orthorhombic arsenic monosulfide (AsS) in Pbcn, orthorhombic by r2SCAN+rVV10 => density 3.98 g/cm³, energy above competing phases 24 meV/atom, cohesive energy 3.21 eV/atom; vs experiment: AsS (realgar, P21/c): density = 3.56 g/cm³ (298 K)
tetragonal Ni6GaTe2 in I4mm, tetragonal by DFT (r2SCAN) => bulk modulus 124 GPa
orthorhombic magnesium tantalate (MgTa2O6) in Pbcn, orthorhombic by DFT (r2SCAN) => magnetic moment 0.0 μB per atom
triclinic Y36WMo5O72 in P-1, triclinic by DFT (r2SCAN) => density 5.42 g/cm³, energy above competing phases 0 meV/atom, cohesive energy 6.98 eV/atom
GdPt3 in Pm-3m by DFT (r2SCAN) => volume 17 Å³ per atom; vs experiment: volume = 17.12 Å³/atom (diffraction)
orthorhombic YNiGa2 in Cmcm, orthorhombic by DFT (r2SCAN) => magnetic moment 0.0 μB per atom
monoclinic MnFe4SiB2 in C2/m, monoclinic by DFT (r2SCAN) => density 6.83 g/cm³, energy above competing phases 10 meV/atom, cohesive energy 5.17 eV/atom, states at Fermi level 0.45 per eV per atom
cubic Sr16ZrGe15O48 in Fm-3m, cubic, temperature: 300, carriers: electrons, doping: 19 by DFT (r2SCAN) => mobility of electrons at 300 K by AMSET along the second-best axis 269 cm²/(V s), share of polar phonons in the pure crystal's scattering of electrons at 300 K 95 %, rate at which polar phonons scatter electrons in the pure crystal at 300 K 25.7 per ps, mobility with 10¹⁹ electrons per cm³ at 300 K by AMSET 222 cm²/(V s), conductivity with 10¹⁹ electrons per cm³ at 300 K by AMSET 355 S/cm, peak power factor with electrons at 300 K by AMSET along the best axis 3.4 μW/(cm K²)